Within DFT-PBEsol, tetragonal FrHgLiS₂ [I-4m2] (remark: doubtful) is found to have a mean electronic relative permittivity of 5.990 and a long-wavelength refractive index (mean over directions) of 2.447.

rhombohedral Bi₆MoO₁₂ [R-3] was studied in DFT-PBEsol, where its mean electronic relative permittivity equals 7.935 and its long-wavelength refractive index (mean over directions) equals 2.817.

Ag2Al2STe3 [C2] was studied in DFT-PBEsol (remark: doubtful), where its mean electronic relative permittivity equals 8.481 and its long-wavelength refractive index (mean over directions) equals 2.912.

orthorhombic AuBaLuTe₃ [Cmcm] was studied in DFT-r2SCAN (remark: doubtful), where its mean electronic relative permittivity equals 8.712 and its long-wavelength refractive index (mean over directions) equals 2.952.

HfSnGeSiO8 [Imm2] was studied in DFT-PBEsol, where its mean electronic relative permittivity equals 4.391 and its long-wavelength refractive index (mean over directions) equals 2.095.

NaAlSnPbO6 [R3] was studied in DFT-PBEsol (remark: doubtful), where its mean electronic relative permittivity equals 5.365 and its long-wavelength refractive index (mean over directions) equals 2.316.

rhombohedral AgCu₃Ga₄O₈ [R-3m] was studied in DFT-PBEsol (remark: doubtful), where its mean electronic relative permittivity equals 6.115 and its long-wavelength refractive index (mean over directions) equals 2.473.

Within DFT-PBEsol, Zn3SiGe2C3S3 [P31m] is found to have a mean electronic relative permittivity of 8.175 and a long-wavelength refractive index (mean over directions) of 2.859.

cubic Ag₃KSe₄Zr [P-43m] was studied in DFT-PBEsol, where its mean electronic relative permittivity equals 5.542, its long-wavelength refractive index (mean over directions) equals 2.354 and its birefringence (extraordinary less ordinary index) equals 0.000.

tetragonal O₄PbZr [I4₁md] was studied in DFT-PBEsol (remark: doubtful), where its mean electronic relative permittivity equals 6.212 and its long-wavelength refractive index (mean over directions) equals 2.492.

Within PBEsol+U, RbZnP [P63/mmc] (remark: doubtful) is found to have a mean electronic relative permittivity of 8.046 and a long-wavelength refractive index (mean over directions) of 2.837.

tetragonal AgCa₂GaSe₄ [I-42m] was studied in DFT-PBEsol, where its mean electronic relative permittivity equals 5.923 and its long-wavelength refractive index (mean over directions) equals 2.434.

tetragonal Cd₂GaLiS₄ [I-42m] was studied in DFT-PBEsol, where its mean electronic relative permittivity equals 5.542 and its long-wavelength refractive index (mean over directions) equals 2.354.

Within DFT-PBEsol, Cu4MoW3O14 [P1] (remark: doubtful) is found to have a mean electronic relative permittivity of 10.77 and a long-wavelength refractive index (mean over directions) of 3.281.

Within DFT-PBEsol, monoclinic AsBaO₈PSe [Cm] is found to have a mean electronic relative permittivity of 4.018 and a long-wavelength refractive index (mean over directions) of 2.004.

trigonal Cl₃Hg₈IN₄ [P-3m1] was studied in DFT-PBEsol, where its mean electronic relative permittivity equals 5.145 and its long-wavelength refractive index (mean over directions) equals 2.268.

tetragonal AgAlCdS₄Zn [I-4] was studied in DFT-PBEsol, where its mean electronic relative permittivity equals 6.172 and its long-wavelength refractive index (mean over directions) equals 2.484.

Within DFT-PBEsol, BaCaCdPAs [Cmc21] (remark: doubtful) is found to have a mean electronic relative permittivity of 10.78 and a long-wavelength refractive index (mean over directions) of 3.284.

Within DFT-r2SCAN, monoclinic AlGa₂Li₃O₆ [Cm] is found to have a mean electronic relative permittivity of 3.191 and a long-wavelength refractive index (mean over directions) of 1.786.

β-quartz GeO₂ was studied in DFT-PBEsol, where its mean electronic relative permittivity equals 2.776, its long-wavelength refractive index (mean over directions) equals 1.666 and its birefringence (extraordinary less ordinary index) equals 0.011. Experiment gives GeO2 (P42/mnm) an electronic permittivity of 4.4 (along c). Experiment gives GeO2 (amorphous) a refractive index of 1.607 (at 589 nm). Experiment gives GeO2 (hexagonal, P3121) a size of the birefringence of 0.04.

BaPdO3 [C2/m] was studied in DFT-PBEsol, where its mean electronic relative permittivity equals 5.847 and its long-wavelength refractive index (mean over directions) equals 2.418.

monoclinic ClCsO₃U [P2₁/m] was studied in DFT-PBEsol, where its mean electronic relative permittivity equals 3.659 and its long-wavelength refractive index (mean over directions) equals 1.913.

Within DFT-PBEsol, Cd2Zn3S4Se [I-4m2] (remark: doubtful) is found to have a mean electronic relative permittivity of 6.512 and a long-wavelength refractive index (mean over directions) of 2.552.

Within r2SCAN+D3(BJ), Sc7AlN8 [R-3m] is found to have a mean electronic relative permittivity of 9.480 and a long-wavelength refractive index (mean over directions) of 3.079.

Within SOGGA, tetragonal Li₂O₄Se [P4₁22] is found to have a mean electronic relative permittivity of 3.650, a long-wavelength refractive index (mean over directions) of 1.911 and a birefringence (extraordinary less ordinary index) of 0.088.

Within DFT-PBEsol, tetragonal Br₂Cl₂Cs₂Mg [I4/mmm] is found to have a mean electronic relative permittivity of 2.977, a long-wavelength refractive index (mean over directions) of 1.726 and a birefringence (extraordinary less ordinary index) of -0.011.

Within DFT-PBEsol, RbGeH3 [P21/m] is found to have a mean electronic relative permittivity of 3.851 and a long-wavelength refractive index (mean over directions) of 1.962.

Within DFT-PBEsol, Cu2AgTaSSe3 [Cm] is found to have a mean electronic relative permittivity of 6.606 and a long-wavelength refractive index (mean over directions) of 2.570.

Within DFT-PBEsol, trigonal LiRhSe₂ [P-3m1] (remark: doubtful) is found to have a mean electronic relative permittivity of 21.75 and a long-wavelength refractive index (mean over directions) of 4.664.

Within HLE16, tetragonal Br₂ClIn₂K [I4/mmm] is found to have a mean electronic relative permittivity of 3.601 and a long-wavelength refractive index (mean over directions) of 1.898.

Within DFT-PBEsol, MgCdZnSe2S [C2] is found to have a mean electronic relative permittivity of 6.112 and a long-wavelength refractive index (mean over directions) of 2.472.

Within AK13, Li3Al2GaO6 [C2/m] is found to have a mean electronic relative permittivity of 2.960 and a long-wavelength refractive index (mean over directions) of 1.720.